formula  space group  case  functional  result  observed
Ag₅Pt  P4/mmm  -  DFT (r2SCAN)  lattice parameter a 2.865 Å; unit cell dimension c 12.33 Å; crystallographic density D_x 12.05 g cm⁻³; mean nearest-neighbour distance 2.854 Å; average bond length from Ag to its 12 closest atoms 2.884 Å  -
BSe  -  sheet, two layers, turned 180°, Se over a hollow  HSE06+D3  lattice parameter a 3.219 Å; mean nearest-neighbour distance 1.894 Å; thickness d from the bottommost to the topmost atom 10.94 Å; center-to-center interlayer distance 7.379 Å  -
FI₂La  -  2D form, parallel bilayer, I-on-La stacking  HSE06+D3  lattice parameter a 4.286 Å; mean nearest-neighbour distance 2.899 Å; thickness d from the bottommost to the topmost atom 12.55 Å; center-to-center interlayer distance 8.110 Å  -
B8 magnesium telluride  -  -  DFT (r2SCAN)  lattice parameter a 4.208 Å; unit cell dimension c 6.865 Å; crystallographic density D_x 4.792 g cm⁻³; mean nearest-neighbour distance 2.975 Å; average bond length from Mg to its 6 closest atoms 2.975 Å  MgTe (wurtzite, P63mc): density 3.86 g/cm³ (calculated (X-ray) density)
Zr4CoPt  I422  -  DFT (r2SCAN)  lattice parameter a 6.519 Å; unit cell dimension c 5.458 Å; crystallographic density D_x 8.863 g cm⁻³; mean nearest-neighbour distance 2.770 Å; average bond length from Pt to its 10 closest atoms 2.779 Å  -
YSc2Pd3  P4/mmm  -  DFT-PBEsol  lattice parameter a 3.308 Å; unit cell dimension c 10.14 Å; crystallographic density D_x 7.458 g cm⁻³; mean nearest-neighbour distance 2.841 Å; average bond length from Y to its 14 closest atoms 3.165 Å  -
InP (indium(III) phosphide)  P4₂/mnm  -  hybrid DFT (HSE06)  lattice parameter a 7.200 Å; unit cell dimension c 4.179 Å; crystallographic density D_x 4.470 g cm⁻³; mean nearest-neighbour distance 2.535 Å; average bond length from In to its 4 closest atoms 2.560 Å  InP (cubic -43m, F-43m): density 4787 kg/m³
CoGaMnTi  F-43m  -  DFT-PBEsol  lattice parameter a 5.799 Å; crystallographic density D_x 7.884 g cm⁻³; mean nearest-neighbour distance 2.511 Å; average bond length from Ti to its 8 closest atoms 2.511 Å  -
BaTiS₃ (barium titanium trisulfide)  Pm-3m  -  DFT (r2SCAN)  lattice parameter a 4.820 Å; crystallographic density D_x 4.173 g cm⁻³; mean nearest-neighbour distance 2.609 Å; average bond length from Ba to its 12 closest atoms 3.408 Å  -
chalcopyrite-type CuN₂P  -  -  hybrid DFT (HSE06)  lattice parameter a 4.483 Å; unit cell dimension c 7.619 Å; crystallographic density D_x 5.314 g cm⁻³; mean nearest-neighbour distance 1.757 Å; average bond length from Cu to its 4 closest atoms 2.117 Å  a = 4.503, c = 7.616 Å (powder X-ray diffraction)
AgPbSm  P6₃mc  -  DFT-PBEsol  lattice parameter a 4.888 Å; unit cell dimension c 7.385 Å; crystallographic density D_x 10.11 g cm⁻³; mean nearest-neighbour distance 2.982 Å; average bond length from Sm to its 14 closest atoms 3.423 Å  -
full-Heusler Co₂GeMn  -  -  DFT-PBEsol  lattice parameter a 5.653 Å; crystallographic density D_x 9.025 g cm⁻³; mean nearest-neighbour distance 2.448 Å; average bond length from Ge to its 8 closest atoms 2.448 Å  a = 5.749 Å (Heusler)
Ru₂VZn  P4/mmm  -  DFT (r2SCAN)  lattice parameter a 2.992 Å; unit cell dimension c 5.969 Å; crystallographic density D_x 9.893 g cm⁻³; mean nearest-neighbour distance 2.576 Å; average bond length from V to its 8 closest atoms 2.562 Å  -
P₂Po₃  R-3m  -  r²SCAN+D3(BJ)  lattice parameter a 4.073 Å; unit cell dimension c 28.62 Å; crystallographic density D_x 8.348 g cm⁻³; mean nearest-neighbour distance 2.870 Å; average bond length from P to its 6 closest atoms 2.903 Å  -
M'-yttrium orthotantalate  P2/c  -  hybrid DFT (HSE06)  lattice parameter a 5.110 Å; unit cell dimension b 5.476 Å; unit cell dimension c 5.291 Å; crystallographic density D_x 7.536 g cm⁻³; mean nearest-neighbour distance 1.973 Å; conventional unit cell angle β 96.51 deg  a = 5.108 Å (powder XRD, on the paper's own axes); YTaO4 (M' monoclinic, P2/c): density 7.55 g/cm³ (lightly doped phosphor)
PSbSiZn  Cc  -  hybrid DFT (HSE06)  lattice parameter a 8.122 Å; unit cell dimension b 8.126 Å; unit cell dimension c 6.792 Å; crystallographic density D_x 4.465 g cm⁻³; mean nearest-neighbour distance 2.372 Å; conventional unit cell angle β 125.2 deg  -